DFT results

[DFT (PBEsol)] WMo₃N₄ (space group P3̄m1): volume = 9.9 A^3/atom
[PBE+D3(BJ)] AlB₂P₃ (space group Amm2): volume = 17.7 A^3/atom
[GFN1-xTB (tight binding)] Mo₄SSe₇ (space group Cm), +0.8% axial strain in the [010] direction (remark: doubtful: it relaxed to a cell whose proportions differ from the given one's by over 8%): volume = 20.1 A^3/atom
[DFT (PBEsol)] Hf₃Sn₃N₈ (space group R3̄m): volume = 13.1 A^3/atom
[CHGNet 0.3.0 (machine-learned potential)] CsCl-type TiRh: volume = 15.0 A^3/atom [experiment: TiRh (P4/mmm): volume = 14.60 Å³/atom (diffraction)]
[optB88-vdW] NaLuO₂ (space group I4₁/amd): volume = 13.0 A^3/atom
[DFT (PBEsol)] NbMoN₂ (space group Imm2), biaxially strained by +3% in the (001) plane: volume = 10.7 A^3/atom
[DFT (PBE)] Pt₂GeSi (space group P2₁/m): volume = 16.2 A^3/atom
[PBE+D3(BJ)] PbZnSiS4 (space group R3m), -1% biaxial strain in the (0001) plane: volume = 21.8 A^3/atom
[SevenNet-0 (machine-learned potential)] RuNiCuAl3 (space group Cmcm) (remark: doubtful: it relaxed to a cell whose proportions differ from the given one's by over 8%): volume = 13.2 A^3/atom
[PBEsol+U] half-Heusler ScNiBi (space group F4̄3m): volume = 19.1 A^3/atom
[PET-MAD-S 1.6+D3(BJ) (machine-learned potential)] Ge₃Si₃N₈ (space group Pm), biaxially strained by +3% in the (100) plane: volume = 11.6 A^3/atom
[PET-MAD-S 1.6 (machine-learned potential)] Sn₄Se₅S₃ (space group Cm), biaxially strained by -1% in the (010) plane: volume = 25.3 A^3/atom
[GFN1-xTB (tight binding)] corundum-type dititanium trioxide, +0.5% axial strain in the [112̄0] direction: volume = 9.5 A^3/atom [experiment: unstrained Ti2O3 (R-3c): volume = 10.53 Å³/atom (diffraction)]
[PET-OMAD-S (machine-learned potential)] RhHgPb₄ (space group I422), +0.75% axial strain in the [100] direction: volume = 24.6 A^3/atom
[DFT (PBEsol)] CdZn₃S₄ (space group P4̄3m): volume = 20.6 A^3/atom
[DFT (PBE)] Mg₃ZnO₄ (space group Imm2): volume = 11.5 A^3/atom
[GFN1-xTB (tight binding)] SnSiGe2 (space group R3m), -3% biaxial strain in the (0001) plane: volume = 24.6 A^3/atom
[PET-OMat-S (machine-learned potential)] NaZn2Al2 (space group I4/mmm): volume = 19.9 A^3/atom
[DFT (PBE)] Ho₂Ni₃Si₅ (space group Ibam): volume = 14.9 A^3/atom
[DFT-LDA] ScSn₃As₄ (space group Pm3̄m): volume = 22.5 A^3/atom
[DFT (PBEsol)] SnSi₃CGe₃ (space group Cm): volume = 19.7 A^3/atom
[DFT (PBEsol)] NaAuSe (space group P4/nmm): volume = 20.9 A^3/atom
[PET-OMat-S (machine-learned potential)] FeCo₂ (space group P3̄m1): volume = 11.2 A^3/atom
[DFT (PBE)] LaRu₃Si₂ (space group P6/mmm): volume = 17.0 A^3/atom [experiment: LaRu3Si2 (P63/m): volume = 16.55 Å³/atom (diffraction)]
[PET-MAD-S 1.6 (machine-learned potential)] ScAlN₂ (space group R3m): volume = 12.4 A^3/atom
[SCAN] rock-salt lithium bromide (space group Fm3̄m): volume = 20.6 A^3/atom [experiment: volume = 20.81 Å³/atom (diffraction)]
[MACE-MPA-0 (machine-learned potential)] Cs₆CoZnCl₁₀ (space group I4̄2m), at 3 gigapascals: volume = 30.8 A^3/atom
[DFT (r2SCAN)] Sr₂TiRuO₆ (space group I4/m): volume = 12.1 A^3/atom
[DFT (PBE)] inverse perovskite Ba3PbO (space group Pm-3m): volume = 35.0 A^3/atom [experiment: volume = 32.54 Å³/atom (diffraction)]
[PET-OMat-S (machine-learned potential)] GaAlN₂ (space group R3̄m): volume = 9.1 A^3/atom
[PET-OMAD-S (machine-learned potential)] Sc₄InN₅ (space group R3̄m), +0.5% axial strain in the [112̄0] direction: volume = 11.5 A^3/atom